Computed values

When Mo on the Nb site (Mo(Nb)) in TiNbRu4Al2 (space group R-3m) (site fraction 1/4) is calculated with PW91 (remark: doubtful), the near-Fermi-level density of states (DOS, window half-width ≈ 0.4 eV) is 0.386 states/eV per atom. Experiment gives BAs (F-43m) a volume of 13.63 Å³/atom (diffraction). We ran PET-OMat-S+D3(BJ) (machine-learned potential) on cubic boron arsenide and found that its cell volume per atom is 13.6 Å3/atom. We ran PBEsol on a titanium mononitride(10-10) slab (space group P63/mmc) (10.1 Å slab) and found that its average nearest-neighbor distance ⟨dNN⟩ is 2.059 Å, its film thickness t from the outermost nuclear positions is 8.735 Å and its minimum atomic pair distance r_min is 2.012 Å. When MnIrB2P2 (space group P1) is calculated with PBEsol, the near-Fermi-level density of states (DOS, window half-width ≈ 0.4 eV) is 0.316 states/eV per atom. Experimentally, AlN (F-43m) has an electronic permittivity of 4.2 (zinc blende). Experimentally, AlN (wurtzite, P63mc) has a refractive index of 2.15 (300 K, infrared). When aluminum nitride (space group F-43m) is calculated with PBEsol, the ⟨ε∞⟩ is 4.681, the directionally averaged long-wavelength refractive index is 2.163 and the refractive index difference ne − no is 0.000. When a zinc-blende aluminium phosphide(1 1 0) slab (7.8 Å slab) is calculated with PBE, the surface energy is 0.88 J m⁻². When W on the Ta site (W(Ta)) in TiTaNbC3 (space group I4mm) (site fraction 1/5) is calculated with LDA, the near-Fermi-level density of states (DOS, window half-width ≈ 0.4 eV) is 0.324 states/eV per atom. When a MgSn2O3(0 1 0) slab (space group P21/m) (6.0 Å slab) is calculated with PBE0@PBE, the ionisation energy is 5.39 eV. When a MgZnTe2(1 0 0) slab (space group Pmn21) (8.9 Å slab) is calculated with PBE, the electron affinity (EA) is 3.30 eV. We ran PBE+D3(BJ) on a two-dimensional (2D) nanosheet of TiVTe4 (space group P2/m) (1-layer) and found that its average nearest-neighbor distance ⟨dNN⟩ is 2.720 Å, its vertical height h between the lowest and highest atoms is 3.561 Å, its unit cell dimension a is 3.629 Å and its unit-cell parameter b is 6.209 Å. When Pb on the Al site (Pb(Al)) in InAlO3 (space group R32) (site fraction 1/8) is calculated with PBEsol, the total magnetic moment per cell is 0.926 μ_B and the maximum site-projected spin moment is 0.212 μ_B. We ran PBEsol+D3 on a B1 magnesium selenide(1 1 0) slab (3.9 Å slab) and found that its electron affinity (EA) is 3.58 eV.